First-principles data

## Aurivillius-phase strontium bismuth niobate (Cmc21), r2SCAN-optimized structure
hybrid DFT (HSE06) results
calculated electronic band gap: 3.63 eV
expt.: band gap = 3.43 eV (powder, UV-visible absorption edge)

## Ru2VSi (Fm-3m)
BLYP results
ΔH_f: -0.40 eV per atom

## Th7Rh3 (P63mc)
vdW-DF2 results
unit-cell edge length a: 10.367 Å
c lattice constant: 6.528 Å
expt.: a = 10.02 Å (D10_2)

## β-K2SO4-type thallium(I) selenate
LAK results
ΔH_f: -1.03 eV per atom
expt.: formation enthalpy = -151 kcal/mol, or -0.935 eV/atom (298 K)

## α-manganese molybdate
rev-vdW-DF2 results
Mn spin moment: 3.90 μ_B

## chalcopyrite CdSnP2 (I-42d), on the r2SCAN+rVV10 structure
DD-RSH-CAM with spin-orbit coupling results
calculated electronic band gap: 1.21 eV
expt.: band gap = 1.15 eV (chalcopyrite)

## tetrahedrite Cu12Sb4S13
SCAN results
unit-cell edge length a: 10.274 Å
expt.: a = 10.34 Å (tetrahedrite)

## rock-salt strontia (Fm-3m)
BLYP results
average volume per atom: 18.1 Å³ per atom
expt.: volume = 14.99 Å³/atom (diffraction)

## RTP (rubidium titanyl phosphate)
PBE0 results
average volume per atom: 13.9 Å³ per atom
expt.: volume = 13.91 Å³/atom (293 K, diffraction)

## monticellite (calcium magnesium orthosilicate)
B3LYP results
calculated direct gap E_g^dir: 6.78 eV

## VMgLiO4 (Cmcm)
DFT (PBEsol) results
ε_∞: 3.64

## O'3-NaNiO2 (C2/m)
HSEsol results
net magnetic moment μ: 0.25 μ_B/atom

## WNa3O4Cl (P4/nmm), r2SCAN-optimized structure
PBE0 results
calculated direct gap E_g^dir: 7.05 eV

## honeycomb lithium iridate
B3LYP results
calculated electronic band gap: 1.97 eV
expt.: band gap = 0.34 eV (optical conductivity onset)

## α-calcium
AM05 results
elastic stiffness constant C33: 22.7 GPa
elastic stiffness constant C44: 13.4 GPa
elastic stiffness constant C66: 13.4 GPa
expt.: C44 = 14 GPa (single crystal)

## beta-gallium(II) sulfide (P63/mmc)
r2SCANh results
average volume per atom: 22.5 Å³ per atom
expt.: volume = 21.57 Å³/atom (diffraction)

## hexagonal pentatitanium trisilicide
OFR2 results
Ti spin moment: 0.00 μ_B

## wolframite indium tantalate (P2/c)
vdW-DF2 results
average volume per atom: 13.1 Å³ per atom
expt.: volume = 11.98 Å³/atom (diffraction)

## antifluorite lithium selenide
DFT (PBE) results
unit-cell edge length a: 6.007 Å
expt.: a = 6.017 Å (antifluorite)

## scheelite-type gadolinium lithium fluoride
hybrid DFT (HSE06) results
remark: in its own antiferromagnetic order
net magnetic moment μ: 0.00 μ_B/atom

## EuSe2 (I4/mcm)
vdW-DF-cx results
ΔH_f: -1.44 eV per atom

## SbSeI (antimony selenoiodide) (Pnma), based on the r²SCAN-rVV10 crystal structure
evGW0 results
calculated direct gap E_g^dir: 2.32 eV

## chromium germanium carbide MAX phase
vdW-DF3-opt2 results
compression modulus: 197 GPa
expt.: bulk modulus = 169 GPa (powder, synchrotron XRD in a diamond anvil cell to 48 GPa)

## K3B6O10Cl (R3m)
vdW-DF2 results
average volume per atom: 13.5 Å³ per atom
expt.: volume = 12.91 Å³/atom (293 K, diffraction)

## Na2Te (sodium telluride) (Fm-3m)
revTPSS results
average volume per atom: 32.9 Å³ per atom
expt.: volume = 32.60 Å³/atom (diffraction)

## Pd2MnSn (Fm-3m)
r2SCANh results
Mn spin moment: 4.35 μ_B
expt.: ordered moment = 4.2 μB (for Mn)

## arcanite (potassium sulphate)
optB88-vdW results
compression modulus: 36 GPa

## perite BiPbO2Cl, r2SCAN-optimized structure
r2SCANh results
calculated direct gap E_g^dir: 3.18 eV
expt.: optical gap = 2.45 eV (at an unstated temperature, by diffuse reflectance, on a powder)

## CsYZnSe3 (Cmcm), on the r2SCAN+rVV10 structure
LC-ωPBE results
calculated direct gap E_g^dir: 7.79 eV
expt.: optical gap = 2.29 eV (orthorhombic, (001) face)

## CaTe2O5 (P21/c)
BLYP results
calculated direct gap E_g^dir: 3.72 eV

## AuI (gold monoiodide) (P42/ncm)
r2SCAN0 results
unit-cell edge length a: 4.568 Å
c lattice constant: 13.809 Å
expt.: a = 4.35 Å (AuI type, tetragonal)

## Ti2GaN (P63/mmc)
revTPSS results
polycrystalline shear modulus G: 120 GPa
polycrystalline Young's modulus E: 292 GPa
ν (polycrystalline): 0.217
elastic stiffness constant C11: 326 GPa
elastic stiffness constant C12: 86.3 GPa
elastic stiffness constant C13: 106 GPa